| Crystal | Symmetry | Case | expt. | Theory | Remark | Result |
|---|---|---|---|---|---|---|
| Rb2 S4 Sn2 Sr1 | C2/m | (001) in-plane biaxial strain of -1% | - | WC | - | orientationally averaged effective hole mass (harmonic average) 0.574 m0 |
| C3H12AlN | R3m | using the C3H12GaN cell parameters | - | RS-DDH | - | calculated energy band gap 8.6 eV |
| C14H24Si2 | C2/m | under an applied pressure of 1.5 GPa | - | HSE06+BSE | - | exciton binding energy (lowest direct state) 2.159 eV; real part of the complex refractive index at 589 nm with excitonic effects 1.810 |
| Al10 Mg1 O16 | R3m | -1.6% [1-100] uniaxial strain | - | rigid-ion Morse (force field) | - | strain-induced change in total energy 2.019 meV atom⁻¹; σ (uniaxial, tension positive) -4.448 GPa |
| YRh2P2 | P4/nmm | -1% uniaxial strain along [001] | - | PET-OMat-S (machine-learned potential) | - | average volume per atom 16 Å3/atom |
| C9H5N | P-1 | (001) in-plane biaxial strain of -0.75% | unstrained C9H5N (P-1): volume = 11.28 Å³/atom (120 K, diffraction) | rVV10 | - | average volume per atom 11 Å3/atom |
| Mg6 O8 Sn1 | Fm-3m | - | - | DFT-PBEsol | doubtful | orientationally averaged effective hole mass (harmonic average) 1.547 m0 |
| Co1 Mn1 Ni2 | Pmmm | (001) in-plane biaxial strain of -1.5% | - | DFT-PBEsol | - | net magnetization 0.0 μB per atom |